crystal; space group; case; functional; remark; result; expt.
beta-CoAl; -; -; GGA-PBEsol; -; enthalpy of formation -0.63 eV per atom; formation enthalpy -110 kJ/mol, or -0.56 eV/atom
V3CrO8; Cmmm; -; GGA-PBEsol; -; enthalpy of formation -2.33 eV per atom; -
PbAl2O4; Ama2; -; MACE-MPA-0 (machine-learned potential); -; cell volume per atom 14.8 Å3/atom; volume 14.14 Å³/atom (diffraction)
RbAg2I3; Cmcm; -; SevenNet-0 (machine-learned potential); -; cell volume per atom 41.5 Å3/atom; -
Ga3AlN4; Pmm2; -; CHGNet 0.3.0 (machine-learned potential); -; cell volume per atom 11.4 Å3/atom; -
Fe7Co6Ni; P2/m; -1% biaxial strain in the (001) plane; GGA-PBE; -; "lattice parameter along the a axis 6.279 Å; lattice parameter b 2.840 Å; lattice constant c 9.091 Å; calculated density 8.327 g/cm^3; mean nearest-neighbor separation 2.451 Å; distance from cobalt to the closest atom in its first coordination shell 2.446 Å"; -
MoSe2; -; 2D form, on the lattice of NbSe2; PET-OMat-S (machine-learned potential); -; softest optical mode frequency at q = 0 (negative if unstable) 152.5 cm^-1; -
WMo; Pmm2; -1.2% uniaxial strain along [010]; GGA-PBEsol; -; "lattice parameter along the a axis 4.468 Å; lattice parameter b 4.392 Å; lattice constant c 6.296 Å; calculated density 15.04 g/cm^3; mean nearest-neighbor separation 2.701 Å; distance from tungsten to the closest atom in its first coordination shell 2.699 Å"; -
Hf2VS3Te3; Cm; -; rev-vdW-DF2; doubtful; enthalpy of formation -1.03 eV per atom; -
MgLaScO4; I4mm; -; GGA-PBEsol; doubtful; hole effective mass (harmonic mean over directions) 2.756 m0; -
spinel FeIn2S4; -; +1.2% uniaxial strain along [001]; HSE; -; maximum site-projected spin moment 3.362 μ_B; -
SnSiO4; Cmmm; -1.6% uniaxial strain along [100]; GGA-PBEsol; -; static dielectric constant κ 13.5; -